Calculated properties

Mg3 O4 Zn1 [P-43m] (at p = 8 GPa) was studied in WC, where its mean atomic volume equals 11.4 Å³ per atom. Within DFT-HSE06, BaGe2 [P-3m1] is found to have a mean atomic volume of 27.8 Å³ per atom. In the lab, BaGe2 (I41/amd) shows a volume of 27.93 Å³/atom (diffraction). Si7 Sn5 [P3m1] was studied in GFN1-xTB (tight binding), where its mean atomic volume equals 26.0 Å³ per atom. Within DFT (LDA), Ca1 Mg1 Sb1 [I4/mmm] is found to have a mean atomic volume of 25.0 Å³ per atom. Within PET-OMat-S+D3(BJ) (machine-learned potential), CdHgSb4S8 [C2/m] is found to have a mean atomic volume of 23.7 Å³ per atom. Within BEEF-vdW, In4BiSb2Se [I-42m] (+2% biaxial strain in the (100) plane) is found to have a mean atomic volume of 38.9 Å³ per atom. Ga4 N1 P1 Sb2 [Amm2] was studied in SCAN+rVV10, where its mean atomic volume equals 21.4 Å³ per atom. Au4Si [I-42m] (-3% uniaxial strain along [110]) was studied in PET-OMat-S (machine-learned potential), where its mean atomic volume equals 18.4 Å³ per atom. Al4 As3 N1 [Amm2] ((001)-plane biaxial strain: +0.5%) was studied in DFT-r2SCAN, where its mean atomic volume equals 19.3 Å³ per atom. Within DFT-PBEsol, Au4 In1 Sn3 [Pmm2] is found to have a mean atomic volume of 22.3 Å³ per atom. C4 Hf1 Ti3 [Cmmm] was studied in DFT-HSE06, where its mean atomic volume equals 10.6 Å³ per atom. Al1 B2 Ba1 Ga1 O7 [R3] was studied in DFT-PBEsol, where its mean atomic volume equals 15.2 Å³ per atom.